Computed values

HSE06 run on wurtzite-stannite Cu2ZnGeS4 [Pmn21] finished: theoretical minimum direct band gap = 1.82 eV [measured: smallest direct gap 2.38 eV (300 K, electrolyte electroreflectance)]
r2SCAN run on Ag2GeSeS2 [Cc], (010) surface finished: surface formation energy = 0.3 J/m^2
r2SCAN run on Sr3TaSb3O [Pnma], temperature: 600, carriers: holes, doping: 19 finished: hole drift mobility along the second-best axis at T = 600 K from AMSET = 5 cm²/(V s), fraction of hole scattering due to polar phonons in the pure crystal at 600 K = 96 %, intrinsic hole–polar-phonon scattering rate at 600 K = 248.5 per ps, hole mobility at p = 10¹⁹ cm⁻³ and 600 K (AMSET) = 5 cm²/(V s), AMSET electrical conductivity at 600 K for a hole concentration of 10¹⁹ cm⁻³ = 7 S/cm, p-type PF_max (AMSET, best axis, 600 K) = 7.9 μW/(cm K²)
r2SCAN run on Ag3GeO4 [P-43n] finished: bulk modulus B = 103 GPa